Simulation summary

At the r2SCAN level, ZrTi3Pt4In2Sb2 (space group C2) (cell parameters taken from ZrTi3Ni4In2Sb2) (remark: doubtful) shows a CBM effective mass of 0.70 m0.

According to PBEsol, Ga3Al2N3P2 (space group Cm) has an atomic volume of 14 Å³ per atom.

According to MN15-L, silicon(IV) chloride (space group I-43m) (under an applied pressure of 1 GPa) has a CBM effective mass of 0.54 m0.

At the SCAN level, MgGa2 (space group I4/mmm) shows a mean density of states in a window of roughly ±0.2 eV centred on EF of 0.354 states/eV per atom.

At the r2SCAN level, Ni3Ag6Sn2Bi (space group P3m1) shows an atomic volume of 18 Å³ per atom.

According to PBEsol, Cs2LiBiCl6 (space group Fm-3m) (cell parameters taken from Cs2LiInCl6) has a GH of 16.93 GPa, an aggregate Young's modulus Y (VRH) of 43.79 GPa, an elastic constant C11 of 62.65 GPa, an elastic constant C12 of 21.58 GPa and an elastic constant C44 of 14.88 GPa.

According to PET-MAD-S 1.6 (machine-learned potential), Mg5BeSSe5 (space group R3) has a K0 of 52 GPa.

At the optB88-vdW level, VZr2NbO8 (space group Cmm2) shows a calculated band gap of 0.0 eV.

At the PBEsol level, V3NbHf2N6 (space group P3m1) shows an atomic volume of 10 Å³ per atom.

According to PET-OMat-S (machine-learned potential), Y3SiN (space group Cmcm) has a K0 of 81 GPa.

According to PBEsol, WC-type vanadium(IV) carbide has an atomic volume of 9 Å³ per atom. Experiment gives VC (Fm-3m) a volume of 9.14 Å³/atom (diffraction).

At the SevenNet-l3i5 (machine-learned potential) level, Na2Ga2SeTe3 (space group Fmm2) (ε_biax = -1.2% in the (010) plane) shows an atomic volume of 28 Å³ per atom.

At the GFN1-xTB (tight binding) level, SiGe (space group R3m) shows an atomic volume of 23 Å³ per atom.

At the PBEsol level, Sc2Sb4O8BrCl (space group I4/mmm) shows an atomic volume of 15 Å³ per atom.

According to r²SCAN0, Cu2GaAlS4 (space group Fmm2) has a calculated band gap of 3.1 eV.

At the HSE06+D3(BJ) level, C12H6Se6 (space group C2/c) (remark: doubtful) shows a hole effective mass mh* harmonically averaged over directions of 3.011 m0.

At the MACE-MPA-0 (machine-learned potential) level, B19 TiAu martensite (under an applied pressure of 10 GPa) shows an atomic volume of 16 Å³ per atom. In the lab, TiAu (Pm-3m) at ambient pressure shows a volume of 17.23 Å³/atom (diffraction).

According to PBEsol, TiVO4 (space group I41md) (-1% strain applied along the [100] axis) has a mean density of states in a window of roughly ±0.4 eV centred on EF of 0.331 states/eV per atom, a spin polarization around the Fermi energy of 80.33 %, a maximum local spin moment of 0.979 μB, a strain energy Es of 1.292 meV per atom and a σ (uniaxial, tension positive) of -3.874 GPa.

According to SevenNet-l3i5 (machine-learned potential), Ti2Cu3 (space group P4/nmm) has an atomic volume of 14 Å³ per atom. In experiments on it, the volume is 13.67 Å³/atom (diffraction).

According to r2SCAN, In2AlSb3 (space group I4/mmm) has an atomic volume of 27 Å³ per atom.

According to r2SCAN, trilead tetraoxide (space group Pbam) has an atomic volume of 17 Å³ per atom. In the lab, Pb3O4 (P42/mbc) shows a volume of 18.20 Å³/atom (293 K, diffraction).

At the r²SCAN+D3(BJ) level, C3H3BrN2O3 (space group P21/m) ((100)-plane biaxial strain: +1%, cell clamped out of plane) (remark: doubtful) shows a hole effective mass mh* harmonically averaged over directions of 2.889 m0.

According to MVS, Ta2Nb2C3 (space group C2/m) has a mean density of states in a window of roughly ±0.2 eV centred on EF of 0.354 states/eV per atom.

At the PBEsol level, CaMgPH (space group P63mc) shows an E_f of -0.8 eV/atom.